## K2AgOBr (P4/mmm)
DFT (PBEsol) results
density: 3.885 g/cm^3
average nearest-neighbour interatomic distance: 2.580 Å
unit cell dimension a: 5.459 Å
lattice parameter c: 4.044 Å
average Ag-site bond length (2 nearest neighbors): 2.022 Å

## CaAl2O4 (P6_322)
HSE06 hybrid DFT results
density: 2.808 g/cm^3
average nearest-neighbour interatomic distance: 1.863 Å
unit cell dimension a: 5.042 Å
lattice parameter c: 8.490 Å
average Ca-site bond length (9 nearest neighbors): 2.763 Å
measured: CaAl2O4 (P21/c): density 2.98 g/cm³ (printed as relative density)

## Gd3ScN (Pm-3m)
DFT (PBEsol) results
density: 7.639 g/cm^3
average nearest-neighbour interatomic distance: 2.636 Å
unit cell dimension a: 4.868 Å
average N-site bond length (6 nearest neighbors): 2.434 Å

## MoIrPt (I4mm)
r2SCAN meta-GGA results
density: 17.91 g/cm^3
average nearest-neighbour interatomic distance: 2.690 Å
unit cell dimension a: 2.762 Å
lattice parameter c: 11.75 Å
average Ir-site bond length (12 nearest neighbors): 2.761 Å

## ScCo2Zr (Fm-3m)
DFT (PBEsol) results
density: 6.975 g/cm^3
average nearest-neighbour interatomic distance: 2.698 Å
unit cell dimension a: 6.231 Å
average Zr-site bond length (8 nearest neighbors): 2.698 Å

## Cd2ScPd2 (C2/m)
r2SCAN meta-GGA results
density: 8.966 g/cm^3
average nearest-neighbour interatomic distance: 2.779 Å
unit cell dimension a: 7.797 Å
b: 4.704 Å
lattice parameter c: 5.400 Å
conventional unit cell angle β: 115.5 deg

## KGaSnSeS3 (P1)
HSE06 hybrid DFT results
density: 3.224 g/cm^3
average nearest-neighbour interatomic distance: 2.441 Å
unit cell dimension a: 6.483 Å
b: 6.539 Å
lattice parameter c: 6.604 Å
average Sn-site bond length (4 nearest neighbors): 2.446 Å

## seifertite (SiO2) (Pbcn)
r2SCAN meta-GGA results
density: 4.346 g/cm^3
average nearest-neighbour interatomic distance: 1.763 Å
unit cell dimension a: 4.072 Å
b: 5.030 Å
lattice parameter c: 4.483 Å
average Si-site bond length (7 nearest neighbors): 1.915 Å
measured: density 4.3 g/cm³ (seifertite), a = 4.099, b = 5.018, c = 4.547 Å (powder, on the paper's own axes)

## Nb4Pt (R-3m)
r2SCAN meta-GGA results
density: 10.86 g/cm^3
average nearest-neighbour interatomic distance: 2.772 Å
unit cell dimension a: 4.632 Å
lattice parameter c: 14.00 Å
average Nb-site bond length (14 nearest neighbors): 3.010 Å

## BePbSb2 (I-42d)
r2SCAN meta-GGA results
density: 6.503 g/cm^3
average nearest-neighbour interatomic distance: 2.578 Å
unit cell dimension a: 6.156 Å
lattice parameter c: 12.39 Å
average distance from Pb to its 4 nearest neighbors: 2.918 Å

## MoAgNi2 (Pmm2)
r2SCAN meta-GGA results
density: 10.07 g/cm^3
average nearest-neighbour interatomic distance: 2.582 Å
unit cell dimension a: 2.616 Å
b: 4.399 Å
lattice parameter c: 4.602 Å
average Ag-site bond length (12 nearest neighbors): 2.666 Å

## MgLa2HfO6 (R3)
DFT (PBEsol) results
density: 7.398 g/cm^3
average nearest-neighbour interatomic distance: 2.119 Å
unit cell dimension a: 5.709 Å
lattice parameter c: 13.76 Å
average La-site bond length (6 nearest neighbors): 2.533 Å